Within PBE, a Co atom occupying a Fe lattice site in Ni2PdPt3Fe2 (space group Cmmm) (Co doping level: 12.5%) is found to have a unit-cell edge length a of 7.338 Å, a b-axis lattice constant of 7.704 Å, a c lattice constant of 3.873 Å, an average distance from the impurity site to the 12 nearest atoms of 2.683 Å and a relative change in mean atomic volume of -0.281 %. Within PBE, Bi substituting for Se in Cd2HgS2Se (space group P3m1) (1 in 4) is found to have a unit-cell edge length a of 4.276 Å, a c lattice constant of 10.70 Å, an average distance from the impurity site to the 4 nearest atoms of 2.858 Å and a relative change in mean atomic volume of 2.303 %. A Sb atom occupying a Ti lattice site in TiLi4O4 (space group Cmcm) (1 in every 4 substituted) was studied in PBE, where its unit-cell edge length a equals 8.142 Å, its b-axis lattice constant equals 7.421 Å, its c lattice constant equals 6.194 Å, its average distance from the impurity site to the 4 nearest atoms equals 2.006 Å and its relative change in mean atomic volume equals 2.216 %. Within r2SCAN, MgCdSi2As4 (space group I-4) is found to have a unit-cell edge length a of 5.913 Å and a c lattice constant of 10.82 Å. A Sn atom occupying a Ge lattice site (site 2 of 3) in Si5C2Ge3 (space group Cm) (1 in every 9 substituted) was studied in r2SCAN, where its unit-cell edge length a equals 11.80 Å, its b-axis lattice constant equals 3.588 Å, its c lattice constant equals 8.910 Å, its average distance from the impurity site to the 4 nearest atoms equals 2.464 Å and its relative change in mean atomic volume equals 1.937 %. Within r2SCAN, an As atom occupying a S lattice site in Cd2SSe (space group P-4m2) (1 in every 8 substituted) is found to have a unit-cell edge length a of 4.259 Å, a c lattice constant of 6.005 Å, an average distance from the impurity site to the 4 nearest atoms of 2.590 Å and a relative change in mean atomic volume of 0.635 %. WTiC2 (space group R-3m) was studied in PBEsol, where its unit-cell edge length a equals 3.042 Å, its c lattice constant equals 15.02 Å, its ρ equals 10.59 g/cm^3, its average nearest-neighbour interatomic distance equals 2.153 Å and its mean nearest-neighbour (NN) distance of tungsten for a coordination number of 6 equals 2.164 Å. Within PBEsol, ZnCd2MgS4 (space group P3m1) is found to have a unit-cell edge length a of 4.002 Å and a c lattice constant of 13.15 Å. Within PBEsol, a N atom occupying an O lattice site (next to 2 Ti) in tetragonal TiPbO3 (1 in every 18 substituted) is found to have a unit-cell edge length a of 3.881 Å, an average distance from the impurity site to the 2 nearest atoms of 1.999 Å and a relative change in mean atomic volume of -0.092 %. GaSc2N3 (space group P-3m1) was studied in PBE, where its unit-cell edge length a equals 3.161 Å and its c lattice constant equals 7.588 Å. Within PBE, an atomically thin sheet of ZnMgCl4 is found to have a unit-cell edge length a of 3.627 Å, a b-axis lattice constant of 6.276 Å and a thickness d from the bottommost to the topmost atom of 2.760 Å. layered CoLiO2 (space group R-3m) was studied in PBE, where its unit-cell edge length a equals 2.849 Å, its c lattice constant equals 14.03 Å, its ρ equals 4.945 g/cm^3, its average nearest-neighbour interatomic distance equals 1.977 Å and its smallest interatomic separation equals 1.933 Å. Experimentally, CoLiO2 (R-3m) has a = 2.816, c = 14.08 Å (HT-LCO, layered) and a density of 5.1 g/cm³ (α-NaFeO2 type, theoretical (X-ray) density). CePd2Si2 (space group I4/mmm) (under -1.6% of biaxial strain in the (001) plane) was studied in PBEsol, where its unit-cell edge length a equals 4.066 Å and its c lattice constant equals 10.16 Å. Experimentally, unstrained CePd2Si2 (I4/mmm) has a = 4.221, c = 9.896 Å (4.2 K, neutron powder diffraction). AlB3N4 (space group P-4m2) was studied in r2SCAN, where its unit-cell edge length a equals 2.671 Å and its c lattice constant equals 7.766 Å. Within PBE, HfZr2SiO8 (space group Cmm2) is found to have a unit-cell edge length a of 6.665 Å, a b-axis lattice constant of 6.688 Å and a c lattice constant of 6.273 Å. A Sb atom occupying a S lattice site in a sheet of GaS (1 in every 18 substituted) was studied in PBE, where its unit-cell edge length a equals 3.692 Å, its thickness d from the bottommost to the topmost atom equals 5.037 Å, its average distance from the impurity site to the 3 nearest atoms equals 2.587 Å and its ΔA_atom/A_atom equals 2.582 %.